Calculated properties

When the (001) SiSn surface (Pmma) (H-terminated 18.1 Å slab) is calculated with MACE-MPA-0 (machine-learned potential), the surface energy γ relative to the bulk crystal and gas-phase H2 is 0.874 J m⁻².

Experimentally, GaAs (phase not stated) has a band gap of 1.43 eV (low-temperature grown). When the (10-10) WZ gallium arsenide surface (14.1 Å thick film) is calculated with GLLB-SC, the calculated band gap is 1.27 eV.

When an atomically thin sheet of In6Te3SeS2 is calculated with PBE, the average distance from each atom to its closest neighbor is 2.694 Å, the vertical distance between the top and bottom atoms is 5.887 Å, the a-axis lattice constant is 4.187 Å, the b is 21.62 Å, the mean Se–neighbor distance (3 nearest neighbors) is 2.681 Å and the mean Te–neighbor distance (3 nearest neighbors) is 2.859 Å.

We ran revTPSS on Hf2CN (R-3m) and found that its electronic density of states near the Fermi level (within about 0.4 eV) is 0.217 states/eV per atom.

We ran vdW-DF on a neutral S vacancy (site 1 of 4) in WMo3S8 (Pmm2) (24-atom cell, from the pure elements) (remark: doubtful: it includes the strain energy of another functional's geometry) and found that its formation energy is 2.63 eV.

We ran LDA on Sn2AsPCl2 (Pm) and found that its compression modulus is 30 GPa.

We ran PBEsol on a neutral Se-on-Sn antisite (next to 3 S and 3 Se) in Sn4Se5S3 (Cm) (24-atom cell, from the pure elements) and found that its formation energy is 1.73 eV.

We ran SevenNet-l3i5 (machine-learned potential) on an atomically thin sheet of chromium tribromide and found that its formation energy per atom is -0.92 eV atom⁻¹.

We ran PBEsol on Zn8SeS3Te4 (I-4m2) and found that its V/N is 23.8 Å³ per atom.

When the neutral Zr vacancy (V(Zr)) in Zr2AlC MAX phase (P63/mmc) (32-atom simulation cell, with respect to the elemental phases) is calculated with PET-OMat-S (machine-learned potential), the formation energy is 4.92 eV.

When Hf at the Ti position (Hf(Ti)) (site 3 of 3) in Ti3Ta3Al2C4 (P3m1) (1 out of 12) is calculated with r2SCAN, the electronic density of states near the Fermi level (within about 0.4 eV) is 0.326 states/eV per atom.

When the (001) surface of rock-salt CaTe (Fm-3m) (15.7 Å film) is calculated with WC (remark: doubtful: it includes the strain energy of another functional's geometry), the E_surf is 0.38 J m⁻².

We ran PBE+U+D3 on the (11-20) lanthanum copper oxysulfide surface (P-6m2) (4.0 Å thick film) and found that its electron affinity (EA) is 1.20 eV.

We ran MACE-MPA-0 (machine-learned potential) on the (100) rutile-type ruthenium dioxide surface (6.7 Å thick film) and found that its E_surf is 1.33 J m⁻².

In the lab, InSb (F-43m) shows a shear modulus of 22.1 GPa (isotropic average of measured elastic constants), a Young's modulus of 61.9 GPa (zincblende, isotropic polycrystal average), a C11 of 67.2 GPa (ZnS type, single crystal, adiabatic), a C12 of 36.5 GPa (cubic), a C44 of 30.2 GPa (cubic ZnS structure) and a Poisson's ratio of 0.27 (sphalerite). We ran PET-OMat-S (machine-learned potential) on indium antimonide-I and found that its Hill-averaged shear modulus G_H is 16.39 GPa, its VRH-averaged elastic modulus E is 42.93 GPa, its C11 is 50.15 GPa, its C12 is 31.21 GPa, its C44 is 23.67 GPa and its Poisson's ratio ν_H in the Hill approximation is 0.309.

When Ge at the B position (Ge(B)) (next to 4 N) in B4N3As (Pmm2) (6.25% Ge doping) is calculated with PBEsol (remark: doubtful), the electronic density of states near the Fermi level (within about 0.4 eV) is 0.073 states/eV per atom.